Simulation summary

With Stillinger-Weber (force field), we obtain for CdHgZnS3 in Imm2 (remark: without LO-TO splitting) a top zone-centre optical mode of 442 cm^-1.
With PET-MAD-S 1.6+D3(BJ) (machine-learned potential), we obtain for Li5NCl2 in R-3m (at 12 GPa) (remark: without LO-TO splitting) a top zone-centre optical mode of 850 cm^-1.
With PBEsol, we obtain for Ru3Pt in Pmm2 a ρ_calc of 15.06 g/cm^3, a mean NN distance of 2.651 Å, a unit-cell edge length a of 2.719 Å, a length of lattice vector b of 4.301 Å, a lattice parameter c of 4.698 Å and a mean distance between the platinum site and the 12 closest atoms of 2.693 Å.
Calculations on PdPt in P4/mmm (same cell size and shape as PdNi) with PBEsol yield a mean NN distance of 2.590 Å and a mean distance between the platinum site and the 12 closest atoms of 2.613 Å.
With PBEsol, we obtain for HfTi3N4 in C2/m ((100) biaxial strain, ε = +1.2%) a unit-cell edge length a of 9.966 Å, a length of lattice vector b of 3.076 Å, a lattice parameter c of 10.63 Å, a ρ_calc of 7.826 g/cm^3, a mean NN distance of 2.107 Å and a shortest Hf nearest-neighbour distance of 2.168 Å.
Calculations on MgCo3O4 in Cm with PBE yield a mean distance between the cobalt site and the 4 closest atoms of 1.981 Å.
Calculations on Ni6SbTe2 in I4mm with LDA yield a volume per atom of 14.5 Å³ per atom.
Calculations on LuPd2 in I4/mmm (on the lattice of LuAg2) with PBE yield a (ρλ)_c of 11.32 10⁻¹⁶ Ω m².
Calculations on MoSiC2 in P3m1 (+1.5% biaxial strain in the (0001) plane) with r2SCAN yield an electronic DOS in a window of about ±0.2 eV centered on the Fermi energy of 0.428 states/eV per atom, an E_strained − E_unstrained of 6.390 meV atom⁻¹ and a mean biaxial stress (tension positive) of 5.935 GPa.
Calculations on RhCoAs in Pnma (+3.6% uniaxial strain along [010]) with PBE yield a magnetic moment of 0.13 Bohr magnetons per atom.
With MACE-MPA-0+D3(BJ) (machine-learned potential), we obtain for β-TeO3 a volume per atom of 11.8 Å³ per atom. In the lab, it shows a volume of 11.27 Å³/atom (diffraction).
Calculations on La2ZnSnO6 in R-3 with SevenNet-l3i5 (machine-learned potential) yield a volume per atom of 13.5 Å³ per atom.
Calculations on KNa2AuO2 in Imm2 with PBE yield a volume per atom of 21.2 Å³ per atom. Experimentally, KNa2AuO2 (Pnnm) has a volume of 18.71 Å³/atom (diffraction).
With PBEsol, we obtain for CSi2O6 in C2 a bulk modulus B of 82 GPa.
With PBEsol, we obtain for Sc2PbS4 in Pnma (+2.4% biaxial strain in the (001) plane, other dimensions held) a hole conductivity effective mass (directional harmonic mean) of 0.591 m_e, an E_strained − E_unstrained of 11.16 meV atom⁻¹ and a mean biaxial stress (tension positive) of 3.456 GPa.
Calculations on GeSnO4 in P-421m with PBE yield a calculated minimum direct band gap of 0.267 eV.